Calculated properties

According to DFT (PBE), Mo2C (No. 162) has a cell volume per atom of 12.6 Å^3/atom.
At the SevenNet-0 (machine-learned potential) level, ordered Sn0.5Ge1.5SiN4 (No. 6) shows a G_VRH of 65.09 GPa, a Young's modulus (Voigt–Reuss–Hill average) of 170.1 GPa, a ν_VRH of 0.307, a calculated Vickers hardness (empirical relation) of 9.828 GPa, a longitudinal sound velocity v_l (polycrystalline) of 7.024 km/s and a polycrystalline transverse sound velocity of 3.707 km/s.
According to MACE-MPA-0 (machine-learned potential), ordered Cd0.5Hg0.5S0.5Se0.5 (No. 156) (biaxially strained by -1% in the (0001) plane) has an E_strained − E_unstrained of 1.321 meV atom⁻¹ and an average in-plane stress (tensile positive) of -0.747 GPa.
According to DFT (PBE), BAlAsBi (No. 156) (at the lattice parameters of BAlAsSb) has a ⟨d_NN⟩ of 2.236 angstrom and an average of the 3 shortest interatomic distances from the Bi site of 2.375 angstrom.
According to revPBE, fluorite TiO2 has an electron band mass of 0.77 mₑ. In experiments on TiO2 (anatase, I41/amd), the electron mass is 1 m_e (smallest effective mass, slightly oxygen-deficient).
According to DFT (PBEsol), hcp Li (P63/mmc) has an electronic DOS in a window of about ±0.2 eV centered on the Fermi energy of 0.492 states/eV per atom and an average Fermi velocity of 7.657 10⁵ m/s.
At the DFT (r2SCAN) level, Ag3Sb (No. 25) (under uniaxial strain of +2% in the [001] direction) shows an electronic DOS in a window of about ±0.2 eV centered on the Fermi energy of 0.277 states/eV per atom, an average Fermi velocity of 9.359 10⁵ m/s and a stress along the uniaxial loading direction (positive for tension) of 0.776 GPa.
At the DFT (PBEsol) level, B2 FeAl (under uniaxial strain of +1% in the [001] direction) shows a cell volume per atom of 11.6 Å^3/atom. Measurements on unstrained FeAl (Pm-3m) find a volume of 12.32 Å³/atom (diffraction).
At the DFT (r2SCAN) level, rocksalt SnTe (No. 225) shows a cell volume per atom of 32.4 Å^3/atom. Measurements on it find a volume of 31.11 Å³/atom (diffraction).
At the DFT (PBEsol) level, KEuHfCrO6 (No. 216) shows a net magnetization of 0.80 μ_B/atom.
According to DFT (PBEsol), Cs2SnI6 double perovskite ((001)-plane biaxial strain: +1.5%, cell clamped out of plane) has an E_strained − E_unstrained of 1.344 meV atom⁻¹ and an average in-plane stress (tensile positive) of 0.319 GPa.
At the SCAN level, HgMnSe2 (R3m) shows a largest atomic spin magnetic moment of 4.449 Bohr magnetons.
According to DFT (r2SCAN), Sc2AlN3 (No. 71) (biaxially strained by -3% in the (001) plane) has a m_h* (harmonic average over directions) of 0.403 mₑ, an E_strained − E_unstrained of 32.91 meV atom⁻¹ and an average in-plane stress (tensile positive) of -17.14 GPa.
At the PBEsol0 level, ordered Ba0.5Sr0.5ZrO3 (No. 25) (uniaxial [001] strain of +3%, laterally clamped) shows a computed minimum direct band gap of 5.950 eV.
At the DFT (PBEsol) level, NbW2Ge3Si3 (No. 107) (biaxially strained by +1% in the (100) plane) shows a cell volume per atom of 14.6 Å^3/atom.
At the PET-MAD-S 1.6 (machine-learned potential) level, ordered Ga0.875Al0.125Sb (No. 25) (biaxially strained by -0.8% in the (001) plane) shows a cell volume per atom of 28.8 Å^3/atom.